Calculated properties

Compound; Symmetry; Case; Method; Remark; Result; experiment
6H-silicon carbide; P6_3mc; B at the C position (BC) (site 1 of 3), x_B = 4.17%; GGA-PBEsol; -; "calculated maximum bandgap in the neighbourhood of the Fermi energy 1.249 eV; calculated highest occupied to lowest unoccupied eigenvalue gap 0.000 eV"; undoped SiC (6H, P63mc): band gap 2.86 eV (298 K, indirect)
cubic calcium fluoride (CaF2); Fm-3m; S at the F position (SF), substitution level 1/16; DFT-LDA; doubtful: the cells may differ in a second way, such as a distortion that only some of them made, so their differences needn't come from the stated change; "calculated maximum bandgap in the neighbourhood of the Fermi energy 4.249 eV; calculated highest occupied to lowest unoccupied eigenvalue gap 0.428 eV"; undoped CaF2 (Fm-3m): band gap 12.0 eV
trigonal ordered Sn0.5Si0.5C; P3m1; -; GGA-PBE; -; "calculated maximum bandgap in the neighbourhood of the Fermi energy 1.026 eV; calculated highest occupied to lowest unoccupied eigenvalue gap 1.026 eV"; -
cubic potassium hexachloropalladate(IV) (K2PdCl6); Fm-3m; S at the Cl position (SCl), x_S = 16.7%; HSE; doubtful; "calculated maximum bandgap in the neighbourhood of the Fermi energy 1.066 eV; net μ_spin per cell 0.000 Bohr magnetons; largest single-site spin moment (m_max) 0.000 Bohr magnetons"; -
cubic ordered Si0.625Ge0.375; P-43m; neutral Si antisite on the Ge site (SiGe), 32-atom simulation cell; PBE0@PBE; -; "calculated maximum bandgap in the neighbourhood of the Fermi energy 1.591 eV; calculated highest occupied to lowest unoccupied eigenvalue gap 1.591 eV"; -
cubic Br1 N4 Si1 Y3; P-43m; -; HSE06@PBE; -; "calculated maximum bandgap in the neighbourhood of the Fermi energy 3.149 eV; calculated highest occupied to lowest unoccupied eigenvalue gap 3.149 eV"; -
β-Si3N4; P63/m; Ce substituting for Si, 1 in 12; HSE; -; "calculated maximum bandgap in the neighbourhood of the Fermi energy 2.785 eV; calculated highest occupied to lowest unoccupied eigenvalue gap 2.785 eV"; undoped Si3N4 (amorphous): band gap 5.0 eV (approximate value)
orthorhombic Al2 F9 Ga1; Cmmm; O at the F position (OF) (site 4 of 4), substitution level 1/18; rSCAN; -; "calculated maximum bandgap in the neighbourhood of the Fermi energy 3.649 eV; calculated highest occupied to lowest unoccupied eigenvalue gap 2.031 eV"; -
Li3VO4; Pmn21; neutral O vacancy (site 3 of 3), 32-atom cell; GGA-PBE; -; "calculated maximum bandgap in the neighbourhood of the Fermi energy 2.894 eV; calculated highest occupied to lowest unoccupied eigenvalue gap 0.951 eV"; undoped Li3VO4 (Pmn21): optical gap 3.87 eV (single crystal, UV-visible transmission edge)
FeSi-type ruthenium monosilicide; P2_13; -; GGA-PBE; -; "calculated maximum bandgap in the neighbourhood of the Fermi energy 0.243 eV; calculated highest occupied to lowest unoccupied eigenvalue gap 0.243 eV"; band gap 0.26 eV (electrical transport)
α-ScHO2; Pnma; -; GGA-PBE; -; "calculated maximum bandgap in the neighbourhood of the Fermi energy 4.660 eV; calculated highest occupied to lowest unoccupied eigenvalue gap 4.660 eV"; -
ordered Hf0.5Zr0.5S2; -; neutral S vacancy (VS) (next to 2 Hf and 1 Zr) in a sheet, 36-atom simulation cell; GGA-PBE; -; "calculated maximum bandgap in the neighbourhood of the Fermi energy 1.375 eV; calculated highest occupied to lowest unoccupied eigenvalue gap 0.000 eV"; -
3R-tungsten disulfide; -; Mo at the W position (MoW), substitution level 1/16; GFN1-xTB (tight binding); -; "calculated maximum bandgap in the neighbourhood of the Fermi energy 1.763 eV; calculated highest occupied to lowest unoccupied eigenvalue gap 1.763 eV"; undoped WS2 (3R, R3m): optical gap 2.07 eV
Bi2 Ge1 Te4; -; ultrathin sheet, at an in-plane biaxial strain of +1%; HSE; -; "calculated maximum bandgap in the neighbourhood of the Fermi energy 0.607 eV; calculated highest occupied to lowest unoccupied eigenvalue gap 0.607 eV"; -
ordered WSe0.25S1.75; -; neutral S vacancy (VS) (site 2 of 3) in a sheet, 36-atom simulation cell; HSE06@PBE; -; "calculated maximum bandgap in the neighbourhood of the Fermi energy 1.943 eV; calculated highest occupied to lowest unoccupied eigenvalue gap 1.943 eV"; -
monoclinic antimony trisulfide (Sb2S3); C2/m; neutral S antisite on the Sb site (SSb) (3-fold site), 30-atom simulation cell; PBE+D3(BJ); -; "calculated maximum bandgap in the neighbourhood of the Fermi energy 0.267 eV; calculated highest occupied to lowest unoccupied eigenvalue gap 0.194 eV"; undoped Sb2S3 (stibnite, Pnma): band gap 1.72 eV
rhombohedral aluminum carbide; -; -; HSE; -; "calculated maximum bandgap in the neighbourhood of the Fermi energy 2.162 eV; calculated highest occupied to lowest unoccupied eigenvalue gap 2.162 eV"; band gap 3.0 eV (approximate value)
aluminum antimonide (AlSb); -; P at the Sb position (PSb), substitution level 1/16; GGA-PBEsol; -; "calculated maximum bandgap in the neighbourhood of the Fermi energy 1.058 eV; calculated highest occupied to lowest unoccupied eigenvalue gap 1.058 eV"; undoped AlSb (sphalerite, F-43m): band gap 1.6 eV (298 K)
ScBi2AlO6; R3; Ge substituting for Bi (site 1 of 2), 1 in 6; DFT-LDA; -; "calculated maximum bandgap in the neighbourhood of the Fermi energy 1.534 eV; calculated highest occupied to lowest unoccupied eigenvalue gap 0.174 eV"; -
SnSiO4; P-421m; -; SCAN; -; "calculated maximum bandgap in the neighbourhood of the Fermi energy 2.929 eV; calculated highest occupied to lowest unoccupied eigenvalue gap 2.929 eV"; -
trigonal ordered ZnSe0.5Te0.5; P3m1; neutral Zn vacancy (VZn) (next to 1 Se and 3 Te), 36-atom simulation cell; HSE; doubtful: differences from other cells or methods may come from unequal k-meshes, smearings or other settings; "calculated maximum bandgap in the neighbourhood of the Fermi energy 0.943 eV; calculated highest occupied to lowest unoccupied eigenvalue gap 0.370 eV; net μ_spin per cell 2 Bohr magnetons; largest single-site spin moment (m_max) 0.264 Bohr magnetons"; undoped ZnSe0.5Te0.5 (alloy, F-43m): band gap 2.3 eV
Pb3GeTeSe3; Cm; -; GGA-PBE; -; "calculated maximum bandgap in the neighbourhood of the Fermi energy 0.308 eV; calculated highest occupied to lowest unoccupied eigenvalue gap 0.308 eV"; -
wurtzite magnesium oxide; P6_3mc; N at the O position (NO), x_N = 2.78%; r²SCAN; -; "calculated maximum bandgap in the neighbourhood of the Fermi energy 2.011 eV; calculated highest occupied to lowest unoccupied eigenvalue gap 1.401 eV"; undoped MgO (phase not stated): band gap 7.8 eV (bulk value, approximate)
tetragonal ordered In0.75Al0.25P; P-4m2; -; GGA-PBEsol; -; "calculated maximum bandgap in the neighbourhood of the Fermi energy 1.073 eV; calculated highest occupied to lowest unoccupied eigenvalue gap 1.073 eV"; In0.75Al0.25P (alloy, P63mc): band gap 2.05 eV (nanostructure, 300 K, cathodoluminescence)